DFT results

formula & space group & case & functional & remark & mean atomic volume [Å³ per atom] & measured \\
\hline
MoSiC$_{2}$ & P6$_{3}$mc & - & DFT (PBE) & - & 11.8 & - \\
Fe$_{3}$AlO$_{6}$ & R3 & +0.8% uniaxial strain along [0001] & DFT (PBE) & - & 9.8 & - \\
Ti$_{2}$TaNb$_{2}$N$_{5}$ & C2/m & +1% biaxial strain in the (010) plane & SevenNet-l3i5 (machine-learned potential) & - & 10.5 & - \\
ordered W$_{0.5}$Mo$_{0.5}$O$_{3}$ & Pmm2 & - & DFT (PBEsol) & - & 13.9 & - \\
Ag2S & Fm-3m & - & DFT-LDA & - & 18.4 & Ag2S (P21/c): volume = 17.97 Å³/atom (diffraction) \\
TaNbVN3 & P3m1 & - & PET-MAD-S 1.6 (machine-learned potential) & - & 10.1 & - \\
tetramanganese nitride (Mn$_{4}$N) & Pm-3m & -1.2% biaxial strain in the (111) plane & DFT (PBEsol) & - & 9.9 & unstrained Mn4N (Pm-3m): volume = 11.57 Å³/atom (diffraction) \\
C & Fd-3m & at 9 GPa & GFN1-xTB (tight binding) & - & 5.5 & C (Fd-3m) at ambient pressure: volume = 5.67 Å³/atom (323 K, diffraction) \\
GeSi3O8 & Immm & -1.5% biaxial strain in the (001) plane & rigid-ion Morse (force field) & - & 8.4 & - \\
TiCo & Pm-3m & - & PET-OMat-S (machine-learned potential) & - & 13.3 & - \\
Pb4IBr7 & Cm & - & DFT (r2SCAN) & - & 38.3 & - \\
β-indium(III) selenide & R-3m & - & DFT-LDA & - & 24.0 & volume = 27.85 Å³/atom (diffraction) \\
delta′-niobium nitride & P6$_{3}$/mmc & +2.4% uniaxial strain along [0001] & DFT (PBE) & - & 11.0 & unstrained NbN (P63/mmc): volume = 10.55 Å³/atom (diffraction) \\
H$_{2}$CoO$_{2}$ & P-3m1 & -0.5% biaxial strain in the (0001) plane & r2SCAN+rVV10 & - & 7.6 & - \\
InAl$_{5}$P$_{6}$ & Cm & - & GFN1-xTB (tight binding) & - & 22.3 & - \\
rhombohedral antimony & R-3m & -1.5% biaxial strain in the (0001) plane & DFT (PBE) & - & 32.2 & unstrained Sb (R-3m): volume = 29.99 Å³/atom (78 K, diffraction) \\
InBTeF$_{4}$ & F-43m & - & DFT-LDA & - & 14.2 & - \\
CoAu$_{3}$AgCd$_{3}$ & P4mm & - & PET-OMat-S (machine-learned potential) & - & 18.1 & - \\
In$_{2}$Ga$_{5}$As$_{7}$ & P1 & +2.4% biaxial strain in the (100) plane & DFT (PBE) & doubtful: it relaxed to a cell whose proportions differ from the given one's by over 8% & 26.2 & - \\
TaNbCN & P4/mmm & +1.2% biaxial strain in the (001) plane & MACE-MPA-0 (machine-learned potential) & - & 11.2 & - \\
MgSnO3 & I4/mcm & - & DFT (PBE) & - & 12.2 & - \\
In$_{9}$Al$_{2}$GaTe$_{3}$Se$_{9}$ & P31m & - & MACE-MPA-0+D3(BJ) (machine-learned potential) & - & 30.3 & - \\
Sc$_{2}$NbVGa$_{4}$Sb$_{4}$ & C222 & - & PET-OMat-S (machine-learned potential) & - & 20.0 & - \\
Li4Ti5V3O16 & Cm & - & PBE+U & - & 10.6 & - \\